Calculated properties

At the PBE level, ZnFeSSe in Cm (+0.8% biaxial strain in the (001) plane) shows a largest single-site spin moment (m_max) of 3.127 Bohr magnetons, an energy difference ΔE with respect to the unstrained lattice of 0.853 meV per atom and an average in-plane stress (tensile positive) of 0.914 GPa. According to PBEsol, ordered AlSb0.25As0.75 in Amm2 has an atomic volume of 24.5 Å³/atom. According to PBEsol, ordered Hf0.5Ti0.5S2 in Pc has a formation energy from the elements of -1.35 eV atom⁻¹. According to SevenNet-l3i5+D3(BJ) (machine-learned potential), Ti2Si3C5 in R3m (+1.6% uniaxial strain along [1-100]) has an atomic volume of 11.3 Å³/atom. At the MACE-MPA-0 (machine-learned potential) level, SnGe2SiO8 in Imm2 (+1.5% biaxial strain in the (100) plane) shows an energy difference ΔE with respect to the unstrained lattice of 7.109 meV per atom and an average in-plane stress (tensile positive) of 7.366 GPa. At the PBE level, Cd2Ni2Pr3Nd5 in F-43m shows a unit-cell edge length a of 13.98 angstrom. At the PBE level, CuNiZr in P-62m shows a unit-cell edge length a of 6.763 angstrom, a unit-cell edge length c of 3.437 angstrom, a ρ of 7.811 g/cm³, a nearest-neighbor distance averaged over all atoms of 2.549 angstrom, a distance from zirconium to the closest atom in its first coordination shell of 2.688 angstrom and a maximum first-shell Zr–neighbour separation r_max of 2.929 angstrom. According to PBE, V2Li3SbO6 in C2/m has an atomic volume of 10.5 Å³/atom. At the GFN1-xTB (tight binding) level, monoclinic Ga2O3 (+1.2% biaxial strain in the (001) plane) shows an atomic volume of 11.4 Å³/atom. In experiments on unstrained Ga2O3 (C2/m), the volume is 10.44 Å³/atom (273 K, diffraction). At the HSE06@PBE level, W3MoO12 in P4 (-2% biaxial strain in the (001) plane) shows a calculated VBM–CBM gap of 2.57 eV. According to PBE, NiCo2Rh in P3m1 has an atomic volume of 11.9 Å³/atom. At the PET-MAD-S 1.6 (machine-learned potential) level, ordered NbAs0.5P0.5 in Imm2 (+1% biaxial strain in the (001) plane) shows an atomic volume of 16.9 Å³/atom.